Simulation summary

We ran WC on brannerite-type V$_{2}$ZnO$_{6}$ (+3% (010) biaxial strain) and found that its calculated E$_{g}$^dir is 2.378 eV. When unstrained V2ZnO6 (C2/m) is measured, the smallest direct gap is 2.6 eV (powder, diffuse reflectance).
We ran LAK on PbCa$_{2}$Cl$_{6}$ (P-31m, No. 162) (+0.75% (0001) biaxial strain) and found that its calculated E$_{g}$^dir is 4.516 eV.
When Al$_{3}$N$_{2}$Sb (Immm, No. 71) is calculated with HSE06 (remark: doubtful: it includes the strain energy of another functional's geometry), the formation enthalpy is -0.24 eV atom⁻¹.
When Sn3SiS4Se4 (P2/m) (+1.5% biaxial strain in the (100) plane, other dimensions held) is calculated with HLE17, the effective mass of electrons is 0.50 m0.
When Ti$_{12}$CO$_{3}$N$_{2}$ (Cmm2, No. 35) (under an applied pressure of 10 GPa) is calculated with r²SCAN, the longest Ti bond length in the first coordination shell is 2.077 angstrom and the (V − V$_{0}$)/V$_{0}$ is -4.402 %.
We ran PBEsol+DMFT on Zn$_{8}$NbMn$_{3}$ (P3m1, No. 156) and found that its largest long-lived d-shell local moment in the paramagnetic state is 3.596 μ_B and its largest instantaneous d-shell magnetic moment is 3.698 μ_B.
When Lu$_{2}$YLaO$_{6}$ (P4/mmm, No. 123) is calculated with MACE-MPA-0 (machine-learned potential), the mean atomic volume is 14.9 Å³ per atom.
When Co2Pb5 (R-3m) (on the lattice of Pt2Pb5) is calculated with GGA-PBEsol, the compression modulus is 33 GPa.
We ran r²SCAN on AgCrTeF2 (P4/mmm) (spins parallel) and found that its mean atomic volume is 18.0 Å³ per atom.
When CdFeGe$_{2}$As$_{4}$ (I-4, No. 82) is calculated with HSE06, the maximum local spin moment is 3.449 μ_B.
We ran r²SCAN on HfSc$_{5}$N$_{6}$ (C2/m, No. 12) (under uniaxial strain of -1% in the [100] direction) and found that its longest Hf bond length in the first coordination shell is 2.220 angstrom and its strain averaged over the two transverse directions is 0.191 %.
When Pd$_{2}$Co$_{3}$Ru$_{2}$ (C2/m, No. 12) (constrained to the Fe$_{2}$Co$_{3}$Pd$_{2}$ lattice) is calculated with HSE12s, the mean density of states in a window of roughly ±0.2 eV centred on E$_{F}$ is 0.399 states/eV per atom, the spin polarization near the Fermi level is -5.42 % and the maximum local spin moment is 2.495 μ_B.
We ran r²SCAN on NiCuAl (Imma) (at 4.5 GPa) and found that its mean atomic volume is 12.0 Å³ per atom.
We ran r2SCAN+rVV10 on NiMo$_{3}$Zr$_{2}$ (R-3m, No. 166) and found that its mean density of states in a window of roughly ±0.2 eV centred on E$_{F}$ is 0.992 states/eV per atom.
We ran SevenNet-l3i5 (machine-learned potential) on MgY2HfO6 (R-3) and found that its frequency of the lowest Γ-point optical mode (negative values denote imaginary frequencies) is 113.4 1/cm.
When SnInAg$_{6}$ (P-6m2, No. 187) is calculated with r²SCAN, the formation enthalpy is -0.01 eV atom⁻¹.
When orthorhombic BeSiN$_{2}$ is calculated with GGA-PBEsol, the total energy with respect to the Pca21 structure is -111.3 meV/atom.
We ran MACE-MPA-0 (machine-learned potential) on Hf2Co3Si (P63/mmc) and found that its Voigt–Reuss–Hill shear modulus is 82.42 GPa, its modulus of elasticity (Hill average) is 215.7 GPa, its elastic stiffness constant C$_{11}$ is 313.2 GPa, its elastic stiffness constant C$_{12}$ is 106.4 GPa, its elastic stiffness constant C$_{13}$ is 129.1 GPa and its elastic stiffness constant C$_{33}$ is 340.3 GPa.
We ran PBEsol+DMFT on Cr$_{2}$TaC$_{2}$ (R-3m, No. 166) and found that its largest long-lived d-shell local moment in the paramagnetic state is 0.699 μ_B, its largest instantaneous d-shell magnetic moment is 2.087 μ_B and its quasiparticle mass enhancement is 1.659.
We ran GGA-PBEsol on Co$_{5}$RuW$_{2}$ (Amm2, No. 38) (under uniaxial strain of -1.5% in the [010] direction) and found that its mean atomic volume is 11.6 Å³ per atom.
We ran GGA-PBEsol on PbCdCs$_{2}$O$_{4}$ (P-1, No. 2) (remark: doubtful) and found that its harmonic mean of the directional hole effective masses is 1.992 m0.
When Lu$_{2}$Na$_{2}$SbCl$_{5}$ (I4/mmm, No. 139) (under an applied pressure of 1 GPa) is calculated with HSE06+D3(BJ), the calculated E$_{g}$^dir is 0.909 eV.
We ran PET-OMat-S (machine-learned potential) on Rh$_{2}$CrCa (P4/mmm, No. 123) and found that its compression modulus is 115 GPa.
When AgPd$_{5}$Se (P4/mmm, No. 123) is calculated with HISS, the mean atomic volume is 16.1 Å³ per atom.